We ran LDA+SOC on a 2D sheet of trigonal HfSTe in P3m1, #156 (thickness 1 layer) and found that its work function φ is 5.00 eV.
When a sheet of GeC in P63/mmc (3 layers) is calculated with LDA, the cleaving energy is 0.21 J/m².
We ran r2SCAN+rVV10 on tetragonal lead tetrafluoride in I4/mmm, #139 and found that its calculated largest gap near EF is 2.356 eV and its calculated gap between the highest occupied and lowest unoccupied levels is 2.356 eV.
We ran LDA on tetragonal magnesium chromite in I41/amd, #141 and found that its maximum local spin moment is 2.900 Bohr magnetons. In experiments on it, the ordered moment is 1.94 μB (for Cr, neutron diffraction).
We ran rVV10 on orthorhombic NiGaS2Br2 in Pmm2, #25 (remark: doubtful) and found that its total magnetic moment per atom is 0.03 μB per atom.
We ran SevenNet-0 (machine-learned potential) on In5As4Sb in R3m and found that its c44 is 14.10 GPa, its νH is 0.338 and its empirically estimated Vickers hardness is 2.134 GPa.
We ran r²SCAN on monoclinic In2GaAs3 in Cm, #8 and found that its mean atomic volume is 26.5 Å³/atom.
When a (11-20)-oriented rhombohedral ordered LiCl0.75Br0.25 surface in R-3m, #166 (7.4 Å thick) is calculated with PBE, the surface formation energy is 0.24 J/m².
When L12 TiZn3 in Pm-3m is calculated with WC, the density of electronic states g(E) within roughly 0.2 eV on either side of the Fermi level is 0.769 states/eV per atom and the avg. Fermi velocity vF is 3.649 10⁵ m/s.
We ran PBE on a (001)-oriented film of silver (around 10 angstroms thick, outermost silver swapped out for iridium) and found that its work function φ is 5.57 eV.
We ran PBE on MgZnO2 in C2/m and found that its calculated largest gap near EF is 2.224 eV and its calculated gap between the highest occupied and lowest unoccupied levels is 2.224 eV. Experiment gives Mg0.5Zn0.5O (alloy) a band gap of 4.5 eV (film).
When tetragonal In2SnPb in I-42d, #122 is calculated with optB88-vdW (remark: doubtful: it includes the strain energy of another functional's geometry), the ΔHf is 0.08 eV atom⁻¹.
We ran PBE on ScZnAlO4 in R3m (remark: doubtful: it includes the strain energy of another functional's geometry) and found that its ΔHf is -2.70 eV atom⁻¹.
We ran PBEsol on a (10-10)-oriented wurtzite mercury telluride surface in P63mc, #186 (4.0 Å thick) and found that its avg. NN distance rNN is 2.752 angstrom, its film thickness t from the outermost nuclear positions is 2.086 angstrom and its minimum interatomic distance is 2.752 angstrom.
We ran PBE+D3(BJ) on monoclinic TaWS2Se2 in Cm, #8 and found that its mean atomic volume is 19.3 Å³/atom.
When trigonal NbMoS2Se2 in P3m1, #156 is calculated with r2SCAN+D3(BJ), the density of electronic states g(E) within roughly 0.4 eV on either side of the Fermi level is 0.397 states/eV per atom.
We ran LDA on a (100)-oriented film of HfWNi4 (~8 Å slab cut parallel to {001} of the tetragonal parent structure, with Co occupying the outermost Ni sites) and found that its total magnetic moment per atom is 0.00 μB per atom.
We ran LDA on a (110)-oriented LiMgPdSn-type RuFeCoSi surface (4.0 Å thick) and found that its work function φ is 5.06 eV.
When a neutral Pt-on-Se antisite in 1T-PtSe2 in P-3m1 (under +2.4% of biaxial strain in the (0001) plane, 27-atom cell) is calculated with rev-vdW-DF2, the average displacement of first-nearest-neighbor atoms away from the defect site is -0.042 angstrom and the maximum host-atom displacement Δr_max is 0.162 angstrom.
When a (110)-oriented cubic MoRuSi surface in F-43m, #216 (8.1 Å thick) is calculated with PBEsol, the density of electronic states g(E) within roughly 0.2 eV on either side of the Fermi level is 0.724 states/eV per atom.
When a (100)-oriented tetragonal ordered Hf0.5Ti0.5O2 surface in I-4m2, #119 (7.8 Å thick) is calculated with PBEsol, the VBM depth below vacuum is 6.86 eV.
When the (100) surface of YAl3N4 in C2/m (19.8 Å film) is calculated with PBE, the VBM depth below vacuum is 3.65 eV.
We ran MS2 on In on the Si site (In_Si) (site 3 of 3) in trigonal HfSiC2 in P3m1, #156 (sublattice concentration 1/9) and found that its calculated largest gap near EF is 0.638 eV and its calculated gap between the highest occupied and lowest unoccupied levels is 0.000 eV.
We ran PBE on a (10-10)-oriented hexagonal tungsten mononitride surface in P63/mmc, #194 (7.3 Å thick) and found that its density of electronic states g(E) within roughly 0.4 eV on either side of the Fermi level is 0.436 states/eV per atom.
We ran PBEsol+D3(BJ) on a (010)-oriented monoclinic ordered Sb2Se1.5Te1.5 surface in C2/m, #12 (6.2 Å thick) and found that its work function φ is 4.79 eV.
When trigonal GaGe2SbTe5 in P3m1, #156 is calculated with vdW-DF-cx, the density of electronic states g(E) within roughly 0.4 eV on either side of the Fermi level is 0.327 states/eV per atom.
When a (110)-oriented film of AgCuAl2 (around 8 angstroms thick, outermost silver swapped out for nickel) is calculated with PBEsol, the work function φ is 3.82 eV.
We ran SevenNet-0 (machine-learned potential) on a (11-20)-oriented trigonal CdZnNF surface in P3m1, #156 (6.8 Å thick) and found that its surface formation energy is 0.44 J/m².
When a (100)-oriented orthorhombic ordered Si1.5Ge0.5C surface in Imm2, #44 (6.5 Å thick) is calculated with LDA, the conduction band minimum below the vacuum level is 4.85 eV.
We ran PBEsol0 on Ga2Al3As5 in P1 and found that its calculated largest gap near EF is 2.483 eV and its calculated gap between the highest occupied and lowest unoccupied levels is 2.483 eV.
When the (11-20) surface of Sc2CS in P3m1 (5.6 Å film) is calculated with r2SCAN+rVV10, the conduction band minimum below the vacuum level is 2.34 eV.
When monoclinic GaScO3 in C2/m, #12 is calculated with PBE, the calculated minimum vertical band gap is 3.374 eV.